Simulation summary

Task: estimate the HSEsol result for strontium iodide (Pbca).
Answer: atomic volume 40.6 Å³/atom
As measured, SrI2 (Pbca) has a volume of 41.18 Å³/atom (diffraction).

Task: estimate the r2SCAN+U result for Co₃SrO₆ (C2/m).
Answer: mass density 5.03 g/cc and decomposition energy (negative if stable) -22 meV per atom

Task: estimate the r²SCAN result for LuAl₃B₄O₁₂ (R32).
Answer: atomic volume 8.9 Å³/atom

Task: estimate the r2SCAN+U fit to orders result for calcite-type iron borate (transition: Néel).
Answer: θCW (fit to energies of magnetic configurations) -460 K, magnon bandwidth W from a fit to the energies of magnetic configurations 43 meV and spin-wave velocity vsw from exchange constants fitted to different magnetic orders 15.9 km/s